Sn₂P₂Se₆ (P2₁/c)
functional: DFT-PBEsol
cell parameter a: 6.838 Å
cell length b: 7.633 Å
c-axis lattice parameter: 11.499 Å
∠(a, c): 124.95 degrees
lab value: a = 6.808, b = 7.682, c = 11.667 Å (single crystal, 293 K, single-crystal X-ray diffraction, on the paper's own axes)